{"compound": "RuGe", "space_group": "P6/mmm", "system": "on the lattice of FeGe", "method": "HISS", "N(E) within ~0.2 eV of E_F [states/eV per atom]": 0.279, "spin polarisation near the Fermi level [%]": -31.80, "maximum local spin moment [Bohr magnetons]": 1.153}
{"compound": "bcc Mo", "measured": "volume 15.57 Å³/atom (diffraction)", "method": "HISS", "volume per atom [A^3/atom]": 15}
{"compound": "BaLaNb2O6", "space_group": "#123", "method": "MACE-MPA-0 (machine-learned potential)", "formation enthalpy [eV per atom]": -2.9}
{"compound": "In4Al2PAs5", "space_group": "P3m1", "method": "DFT (PBEsol)", "K_0 [GPa]": 62}
{"compound": "NiPSe3", "space_group": "#12", "system": "+3.6% isotropic strain within the (001) plane", "method": "rVV10", "remark": "not the ground state", "lowest q = 0 optical phonon frequency ν_opt (minus sign if imaginary) [cm⁻¹]": 64.88}
{"compound": "ScTaIr2", "space_group": "#6", "method": "DFT (PBEsol)", "volume per atom [A^3/atom]": 16}
{"compound": "LaCo2PbSi", "space_group": "I4mm", "method": "hybrid DFT (HSE06)", "formation enthalpy [eV per atom]": -0.2}
{"compound": "Pb2Zn3CdO6", "space_group": "#5", "method": "r²SCAN+D3(BJ)", "remark": "doubtful", "hole effective mass (harmonic mean over directions) [m₀]": 0.939}
{"compound": "ScTi5W2Zn4", "space_group": "#139", "method": "DFT (PBEsol)", "volume per atom [A^3/atom]": 16}
{"compound": "SrCaPt2Ga4", "space_group": "#38", "method": "OFR2", "computed electronic band gap [eV]": 0.0}
{"compound": "Mo2Rh", "space_group": "I4/mmm", "method": "DFT-LDA", "N(E) within ~0.2 eV of E_F [states/eV per atom]": 0.507, "mean Fermi speed [10⁵ m/s]": 6.118}
{"compound": "L12 Ni3Ge", "space_group": "#221", "method": "rSCAN", "remark": "doubtful: the average over energy may be far from the value at the Fermi level itself, and can even change the other way", "N(E) within ~0.2 eV of E_F [states/eV per atom]": 0.576}